Computed values

At the GGA-PBE level, a neutral O vacancy (V_O) (3-fold site) in Au2O3 (Fdd2) (30 atoms per supercell) shows a calculated maximum gap around the Fermi energy of 0.494 eV and a calculated electronic gap between occupied and empty levels of 0.494 eV.

According to AM05, a neutral In vacancy (V_In) in ordered Sc0.75In0.25N (Fmmm) (32 atoms per supercell) has a calculated maximum gap around the Fermi energy of 0.702 eV and a calculated electronic gap between occupied and empty levels of 0.000 eV.

According to HSE06+D3(BJ), O-site F (F_O) in pyrite-type HAlO2 (1 out of 16) has a calculated maximum gap around the Fermi energy of 4.541 eV, a calculated electronic gap between occupied and empty levels of 1.228 eV, a net spin magnetic moment per cell of 1 μB and a highest spin magnetic moment among all atomic sites of 0.118 μB.

At the HSEsol level, NbKO3 (Amm2) shows a calculated maximum gap around the Fermi energy of 3.458 eV and a calculated electronic gap between occupied and empty levels of 3.458 eV.

According to B3LYP, SnHf2SiO8 (I-4m2) has a calculated maximum gap around the Fermi energy of 5.634 eV and a calculated electronic gap between occupied and empty levels of 5.634 eV.

At the GGA-PBE level, a neutral Hf vacancy (V_Hf) in SnHfO4 (F-43m) (24 atoms per supercell) shows a calculated maximum gap around the Fermi energy of 2.749 eV and a calculated electronic gap between occupied and empty levels of 0.000 eV.

According to GGA-PBEsol, Ge3Si3N8 (R-3m) has a calculated maximum gap around the Fermi energy of 2.568 eV and a calculated electronic gap between occupied and empty levels of 2.568 eV.

At the AM05 level, Ga-site Pb (Pb_Ga) (site 1 of 2) in ordered Ga0.5Al0.5N (P3m1) (1 out of 8) shows a calculated maximum gap around the Fermi energy of 1.517 eV and a calculated electronic gap between occupied and empty levels of 0.000 eV.

Measurements on GaInO3 (β-Ga2O3 type, C2/m) find a band gap of 3.3 eV (approximate). At the HSE06@PBE level, GaInO3 (R32) shows a calculated maximum gap around the Fermi energy of 3.273 eV and a calculated electronic gap between occupied and empty levels of 3.273 eV.

At the GGA-PBE level, a neutral Si vacancy (V_Si) in GeSi2N4 (I-42d) (28 atoms per supercell) shows a calculated maximum gap around the Fermi energy of 2.314 eV and a calculated electronic gap between occupied and empty levels of 0.000 eV.

At the r²SCAN level, a neutral Ge vacancy (next to 3 S and 3 Se) in SnGe3SSe3 (R3m) (32-atom cell) shows a calculated maximum gap around the Fermi energy of 0.488 eV and a calculated electronic gap between occupied and empty levels of 0.000 eV.

At the PBE+rVV10L level, a neutral O vacancy (V_O) (next to 1 W) in ordered W0.5Mo0.5O3 (P4cc) (32 atoms per supercell) (remark: doubtful: the moment doesn't fit the electron count, so bands are partly filled on this k-mesh) shows a calculated maximum gap around the Fermi energy of 0.576 eV and a calculated electronic gap between occupied and empty levels of 0.000 eV.

According to LDA, S-site Cl (Cl_S) in Zn3CdSeSTe2 (Cm) (1 out of 4) has a calculated maximum gap around the Fermi energy of 0.552 eV and a calculated electronic gap between occupied and empty levels of 0.000 eV.

At the HSE level, a neutral Te vacancy (V_Te) (site 4 of 9) in BiSb5Te9 (P1) (30 atoms per supercell) shows a calculated maximum gap around the Fermi energy of 0.676 eV and a calculated electronic gap between occupied and empty levels of 0.676 eV.

When undoped Si3N4 (amorphous) is measured, the band gap is 5.0 eV (stoichiometric). According to HSE, Si-site Ga (Ga_Si) in beta-Si3N4 (x_Ga = 16.7%) has a calculated maximum gap around the Fermi energy of 5.038 eV and a calculated electronic gap between occupied and empty levels of 0.000 eV.

According to PBE0, neutral antisite Hf on the Si sublattice (Hf_Si) (site 2 of 2) in ZrHfSi2O8 (I-4m2) (36 atoms per supercell) has a calculated maximum gap around the Fermi energy of 7.172 eV and a calculated electronic gap between occupied and empty levels of 7.172 eV.

At the AM05 level, C-site P (P_C) (next to 3 C and 1 Si) in SiC7 (P-43m) (1 out of 28) shows a calculated maximum gap around the Fermi energy of 1.957 eV and a calculated electronic gap between occupied and empty levels of 0.000 eV.

According to HSE, a neutral Ge vacancy (V_Ge) in ordered Ge0.25Si0.75O2 (P2/m) (48 atoms per supercell) (remark: doubtful: the step to a band edge, which was taken from another method's bands, may not hold here) has a calculated maximum gap around the Fermi energy of 4.547 eV and a calculated electronic gap between occupied and empty levels of 0.000 eV.

At the LDA level, Se-site Cl (Cl_Se) in a sheet of MoSSe (x_Cl = 12.5%) shows a calculated maximum gap around the Fermi energy of 1.124 eV and a calculated electronic gap between occupied and empty levels of 0.045 eV.

At the GGA-PBE level, neutral antisite Pb on the S sublattice (Pb_S) in CdPb3SSe3 (R3m) (32 atoms per supercell) shows a calculated maximum gap around the Fermi energy of 0.332 eV and a calculated electronic gap between occupied and empty levels of 0.000 eV.

As measured, Ga0.5Al1.5O3 (alloy, R-3c) has a band gap of 7.88 eV (film, XPS energy-loss onset). At the HSE03 level, Ga-site Sn (Sn_Ga) in ordered Ga0.5Al1.5O3 (R3) (1 out of 4) shows a calculated maximum gap around the Fermi energy of 4.248 eV, a calculated electronic gap between occupied and empty levels of 0.851 eV, a net spin magnetic moment per cell of 1 μB and a highest spin magnetic moment among all atomic sites of 0.151 μB.

In experiments on SiO2 (amorphous, fused silica), the band gap is 9.0 eV (298 K). At the GGA-PBEsol level, SiO2 (Ima2) shows a calculated maximum gap around the Fermi energy of 5.724 eV and a calculated electronic gap between occupied and empty levels of 5.724 eV.

At the mBJ level, In-site Sn (Sn_In) (next to 1 As and 3 P) in GaIn2AsP2 (Cc) (x_Sn = 25%) shows a calculated maximum gap around the Fermi energy of 0.897 eV and a calculated electronic gap between occupied and empty levels of 0.000 eV.

According to PBE0@PBE, natrite (Na2CO3) has a calculated maximum gap around the Fermi energy of 6.429 eV and a calculated electronic gap between occupied and empty levels of 6.429 eV.